First-principles data

PbGeSSe (R3m) was studied in B3LYP, where its calculated minimum direct energy gap equals 1.000 eV. HfSiO<sub>4</sub> (hafnium silicate) (Cmmm, no. 65) (under +1.5% shear between [010] and [100]) was studied in HSE06@PBE, where its calculated minimum direct energy gap equals 3.783 eV. phenacite-type germanium nitride ((0001) plane strained biaxially by +1%) was studied in PW91, where its calculated minimum direct energy gap equals 1.897 eV. Within HSE06@PBE, SnHfO<sub>4</sub> (Cmmm, no. 65) is found to have a calculated minimum direct energy gap of 4.179 eV. HfZrO4 (P-4m2) was studied in DFT (r2SCAN), where its calculated minimum direct energy gap equals 4.788 eV. Within LAK, Sn<sub>2</sub>GeTe<sub>3</sub> (P-3m1, no. 164) (remark: doubtful: the gap is so narrow that the bands may be crossed or inverted) is found to have a calculated minimum direct energy gap of 0.092 eV. Within DFT (PBEsol), ordered Ga<sub>0.5</sub>Al<sub>0.5</sub>Sb (R3m, no. 160) is found to have a calculated minimum direct energy gap of 0.275 eV. Measurements on InTe (tetragonal TlSe-type, I4/mcm) find a band gap of 0.4 eV (77 K, scanning tunnelling spectroscopy). Within HSE06@PBE, InTe (indium monotelluride) (R3m, no. 160) is found to have a calculated minimum direct energy gap of 0.673 eV. Ba<sub>2</sub>SrSn<sub>3</sub>O<sub>9</sub> (P4/mmm, no. 123) was studied in DFT (PBEsol), where its calculated minimum direct energy gap equals 1.588 eV. In the lab, MgGeN2 (Pna21) shows a band gap of 4.28 eV (film, optical transmittance). MgGeN<sub>2</sub> (magnesium germanium nitride) (R3m, no. 160) was studied in GW (G0W0 from PBE), where its calculated minimum direct energy gap equals 1.081 eV. A two-dimensional (2D) nanosheet of ZrS<sub>2</sub> (zirconium disulfide) (lattice fixed to that of ZrSe<sub>2</sub>) was studied in DFT-LDA, where its calculated minimum direct energy gap equals 0.952 eV. In experiments on In0.2Ga0.8As (alloy, F-43m), the band gap is 1.13 eV (film, 300 K, direct; epitaxial single crystal on (100) GaAs, n = 1e17-1e18 cm-3, electroreflectance). Within DFT (r2SCAN), ordered In<sub>0.2</sub>Ga<sub>0.8</sub>As (R3m, no. 160) (remark: doubtful: the gap is so narrow that the bands may be crossed or inverted) is found to have a calculated minimum direct energy gap of 0.132 eV.